compound & symmetry & case & method & remark & result & expt. \\
\hline
rhombohedral SnPbLa2O6 & R-3, rhombohedral & - & MACE-MPA-0+D3(BJ) (machine-learned potential) & - & average volume per atom 16.2 Å³/atom & - \\
erniggliite (Tl2As2SnS6) & - & - & PBE & - & computed minimum direct energy gap 1.136 eV & band gap 1.68 eV (powder, diffuse reflectance) \\
1T-HfS2 & P-3m1, trigonal & +2% axial strain along [1-100] at fixed cross-section & LDA & doubtful & CBM effective mass 0.54 mₑ & - \\
Mg3CdF8 & Pmmm & on the lattice of Mg3ZnF8 & SevenNet-l3i5+D3(BJ) (machine-learned potential) & without LO-TO splitting & highest phonon wavenumber at q = 0 (without LO–TO splitting) 699 cm^-1 & - \\
monoclinic Mn2Mo2KO10 & C2/m, monoclinic & - & r2SCAN & - & magnetic moment 0.47 Bohr magnetons per atom & - \\
rhombohedral ordered InP0.5As0.5 & R3m, rhombohedral & - & PBE & - & formation energy -0.23 eV atom⁻¹ & - \\
trigonal ZnCdSeTe & P3m1, trigonal & ε_biax = -1% in the (0001) plane & HSE06 & - & computed minimum direct energy gap 0.420 eV & - \\
rhombohedral Cu2Pt3Co3 & R3m, rhombohedral & - & EAM (force field) & - & lowest zone-center optical phonon frequency (negative if imaginary) 32.83 cm^-1 & - \\
trigonal GeBi2Sb2Te7 & P3m1, trigonal & ε_biax = -1% in the (0001) plane & rev-vdW-DF2 & - & lattice parameter along the a axis 4.304 angstrom; lattice parameter c 24.08 angstrom; mass density 6.996 g/cm3; average nearest-neighbor distance 3.045 angstrom; shortest Sb–neighbor distance in the first coordination shell 3.022 angstrom; maximum first-shell bond length around antimony 3.191 angstrom & - \\
Mn2CoNiSb2 & R3m & - & MACE-MPA-0 (machine-learned potential) & - & bulk modulus 109 GPa & - \\
orthorhombic NiPtFe2 & Cmmm, orthorhombic & - & EAM (force field) & - & average volume per atom 11.8 Å³/atom & - \\
LiMnRhO4 & Imma & -1% uniaxial strain along [100] & PBEsol & doubtful: the gap is so narrow that the bands may be inverted & directional harmonic mean hole mass ⟨1/m_h*⟩⁻¹ 1.394 mₑ & - \\